## trirutile magnesium tantalate, (001)-oriented surface, 13.8 Å thick film
PET-OMat-S (machine-learned potential) results
surface energy: 1.9 J/m2

## SnGeN<sub>2</sub> in Ima2, No. 46, (010)-oriented surface, 7.8 Å thick film
HSE06@PBE results
electron affinity: 3.1 eV

## Al<sub>4</sub>N<sub>3</sub>P in P3m1, No. 156
PBE results
density of states within about 0.4 eV of the Fermi level: 0.070 states/eV per atom

## W2MoS4Se2 in Cm, sheet, 1 layer
rev-vdW-DF2 results
remark: doubtful
ionization potential: 5.8 eV

## Sn<sub>5</sub>GeN<sub>8</sub> in Pm, No. 6
PET-OMAD-S (machine-learned potential) results
remark: doubtful: the cell and its end members may not have kept one structure
energy of mixing from Sn3N4 and Ge3N4 in the P63/m structure: 26.36 meV/atom

## ZrNF in P21/c, (001) surface, 10.6 Å film
PBEsol results
mean distance to the nearest neighbour: 2.071 Å
distance between the film's outermost nuclei: 9.873 Å
shortest distance between two atoms: 1.868 Å

## Si<sub>3</sub>C<sub>2</sub>Ge in Imm2, No. 44, (100)-oriented surface, 8.1 Å thick film
r2SCAN results
ionization potential: 5.4 eV

## WMoRu6 in P-6m2, neutral Ru vacancy (site 2 of 2), 24-atom cell, from the pure elements
WC results
remark: doubtful: it includes the strain energy of another functional's geometry
formation energy: 2.9 eV

## boron thiophosphate (BPS<sub>4</sub>) in I-4, No. 82
LDA results
formation energy: -0.4 eV/atom

## Pb2TiNbO6 in P4/mmm, N substituting for O (next to 1 Nb and 1 Ti), 1 in 18
PBEsol results
lattice constant a: 3.976 Å
lattice constant c: 8.000 Å
mean distance from the doped site to its 2 nearest neighbours: 1.968 Å
change in volume per atom: 0.086 %

## titanium monosilicide (TiSi), slab cut parallel to the (100) plane, with a thickness of about 10 Å
SCAN results
calculated band gap: 0.0 eV

## BiSbSeTe<sub>2</sub> in R3m, No. 160, two-dimensional structure, 1 ML
r2SCAN+D3(BJ) results
remark: doubtful
electron affinity: 4.4 eV

## GeSb2S4 in R3m, neutral S vacancy (site 1 of 4), 28-atom cell
LDA results
calculated gap between filled and empty levels: 0.000 eV

## WTiIr<sub>2</sub>O<sub>8</sub> in Immm, No. 71
PBEsol results
lowest optical phonon at the zone centre (negative if imaginary): 36.57 cm⁻¹

## Al<sub>2</sub>NP in P3m1, No. 156
PBE results
lattice constant a: 3.493 Å
lattice constant c: 5.800 Å
density: 2.682 g/cm³
mean distance to the nearest neighbour: 2.041 Å
shortest distance between two atoms: 1.914 Å

## ScInGa2O6 in R3, neutral Ga vacancy (site 2 of 2), 40-atom cell
SCAN results
net spin moment of the cell: 3 μB
largest spin moment on one atom: 0.544 μB

## InGaAlN<sub>3</sub> in P3m1, No. 156, Pb-on-Al substitution (site 1 of 2), site fraction 1/6
PBEsol0 results
remark: doubtful
net spin moment of the cell: 0.500 μB
largest spin moment on one atom: 0.108 μB

## CdZnTe<sub>2</sub> in R3m, No. 160, (11-20)-oriented surface, 9.0 Å thick film
HSE06+D3(BJ) results
calculated smallest direct gap: 2.292 eV

## NaSnN in P6<sub>3</sub>mc, No. 186
PBEsol results
formation energy: -0.2 eV/atom

## Sr<sub>2</sub>Co<sub>2</sub>O<sub>5</sub> in P4/mmm, No. 123
WC results
largest spin moment on one atom: 2.307 μB
expt.: SrCoO2.5 (Ima2): ordered moment 3.12 μB (for Co, give or take 0.13, the larger of two, on the octahedral site, at 10 K, by neutron diffraction, on a powder)

## ScInN2 in P3m1, C substituting for N (next to 3 In and 1 Sc), under +3.6% of biaxial strain in the (0001) plane, 1 in 18
LDA results
net spin moment of the cell: 1 μB
largest spin moment on one atom: 0.582 μB

## Cd<sub>3</sub>ZnSe<sub>2</sub>S<sub>2</sub> in Pmm2, No. 25
PBEsol results
energy of mixing from Cd3ZnSe4 and Cd3ZnS4 in the Pmm2 structure: 8.254 meV/atom

## GeSi<sub>2</sub>N<sub>4</sub> in I-42d, No. 122
HSE06@PBE results
calculated band gap: 4.8 eV

## β-MnO2 in P42/mnm, (100) surface, 6.7 Å film
PBE results
remark: not the ground state; doubtful
spin polarisation near the Fermi level: 97.61 %